Within DD-RSH-CAM, In3AlO6 [R3] is found to have a computed bandgap energy of 4.65 eV.
Within DFT-PBEsol, CZTS (Cu2ZnSnS4) [I-42m] (+2.25% axial strain in the [100] direction) (remark: without LO-TO splitting) is found to have a highest optical phonon frequency at Γ of 340 cm-1. In the lab, unstrained Cu2ZnSnS4 (I-4) shows a highest zone-centre phonon of 352 cm⁻¹ (single crystal, polarised Raman scattering).
Within DFT-PBEsol, Mg4Au [I4/mmm] is found to have an electronic density of states near the Fermi level (within about 0.2 eV) of 0.352 states/eV per atom.
Within PBEsol+SOC, AlAgPdPt [P4mm] is found to have an electronic density of states near the Fermi level (within about 0.2 eV) of 0.264 states/eV per atom and an average Fermi velocity of 9.263 10⁵ m/s.
Within r²SCAN+rVV10, K2RuO2F [P-3m1] is found to have a magnetization M of 0.17 μB per atom.
Within DFT-r2SCAN, In2YRbI6 [R3] is found to have a formation energy per atom of -1.34 eV/atom.
Within DFT-HSE06, SnB2TiS6 [R-3] is found to have a computed bandgap energy of 1.02 eV.
rutile germanium dioxide was studied in B3LYP, where its computed bandgap energy equals 3.65 eV. In the lab, it shows a band gap of 4.68 eV (rutile).
Within r²SCAN+D3(BJ), As4O2SeS3 [P1] is found to have a mean nearest-neighbour (NN) distance of selenium for a coordination number of 2 of 2.444 Å.
Within HISS, AgHg3 [Cmmm] is found to have a lowest zone-centre optic mode frequency (negative when imaginary) of 33.36 cm-1.
La3ZnO [Pm-3m] (constrained to the MgLa3O lattice) was studied in HSE12s, where its lowest zone-centre optic mode frequency (negative when imaginary) equals 68.15 cm-1.
Within DFT-r2SCAN, Pt5Mg [Cmmm] is found to have a lowest zone-centre optic mode frequency (negative when imaginary) of 90.15 cm-1.
NbAlPbSrO6 [F-43m] was studied in MACE-MPA-0 (machine-learned potential), where its V/N equals 12.4 Å3/atom.
Within DFT (LDA), In3Zr3Mg2 [C222] is found to have a computed bandgap energy of 0.00 eV.
CdZnMg4O6 [C2/m] was studied in DFT-PBEsol, where its lowest zone-centre optic mode frequency (negative when imaginary) equals 112.2 cm-1, its average ε∞ equals 3.998 and its zero-frequency electronic refractive index (directional average) equals 2.000.
Within PET-OMAD-S (machine-learned potential), Sn4S3Te [C2/m] is found to have a formation energy per atom of -0.40 eV/atom.
Within MS-PBEl, Sn2NbTa2 [P4/mbm] is found to have a V/N of 19.5 Å3/atom.
Within DFT-r2SCAN, Cu4Zn5 [I4/mmm] (pressurized to 4 GPa) is found to have an electronic density of states near the Fermi level (within about 0.2 eV) of 0.200 states/eV per atom.
stannite SnCoAg2S4 was studied in PBEsol+DMFT, where its largest persistent d-electron local moment in the paramagnet equals 2.837 Bohr magnetons and its max. instantaneous d moment equals 2.878 Bohr magnetons.
SrW2O6 [C2/m] (-0.5% biaxial strain in the (001) plane) was studied in DFT-r2SCAN, where its strain energy per atom equals 0.719 meV/atom and its avg. in-plane stress (+ = tension) equals -1.562 GPa.
Within DFT-PBEsol, MoLaN3 [Pmc21] (-1.6% axial strain in the [010] direction) (remark: without LO-TO splitting) is found to have a highest optical phonon frequency at Γ of 924 cm-1.
Within DFT-HSE06, Mo3V2Nb4 [P-3m1] is found to have an electronic density of states near the Fermi level (within about 0.2 eV) of 0.818 states/eV per atom.
NiCaS2 [Cmcm] was studied in PBEsol+DMFT, where its largest persistent d-electron local moment in the paramagnet equals 0.151 Bohr magnetons, its max. instantaneous d moment equals 0.956 Bohr magnetons and its effective mass enhancement equals 1.409.
Within DFT-r2SCAN, CuPdTi6 [Pm-3] is found to have a formation energy per atom of -0.19 eV/atom.
GeSb2Se2Te2 [R-3m] ((10-10) in-plane biaxial strain of -2%) was studied in PET-OMat-S (machine-learned potential) (remark: without LO-TO splitting), where its highest optical phonon frequency at Γ equals 173 cm-1.
InZnLuY [I4/mmm] was studied in SevenNet-l3i5 (machine-learned potential) (remark: doubtful: it relaxed to a cell whose proportions differ from the given one's by over 8%), where its V/N equals 24.2 Å3/atom.
PbSn2Si [I-42d] (-2% axial strain in the [110] direction) was studied in DFT-r2SCAN, where its lattice parameter along the a axis equals 6.332 Å, its c-axis length equals 12.75 Å, its D_calc equals 6.146 g/cm^3, its mean nearest-neighbour (NN) spacing equals 2.680 Å, its shortest Sn–neighbor distance in the first coordination shell equals 2.612 Å and its longest Sn bond length in the first coordination shell equals 2.901 Å.
Within DFT-r2SCAN, HgLiN [R3m] is found to have an electronic density of states near the Fermi level (within about 0.2 eV) of 0.249 states/eV per atom.
Within DFT-r2SCAN, AlIn2AsSb2 [Imm2] is found to have a maximum zone-centre phonon frequency ω_max of the modelled cell of 318.4 cm-1.
Within DFT-r2SCAN, Sn2Pb2SSe3 [Pmm2] (-0.75% axial strain in the [010] direction) is found to have a V/N of 27.8 Å3/atom.
Within DFT-r2SCAN, AlLi2F5 [P4/mmm] (remark: doubtful) is found to have a harmonic average of the effective mass of holes over crystal directions of 2.684 mₑ.
Within DFT-r2SCAN, TlScZnSSe3 [P1] is found to have a V/N of 27.4 Å3/atom.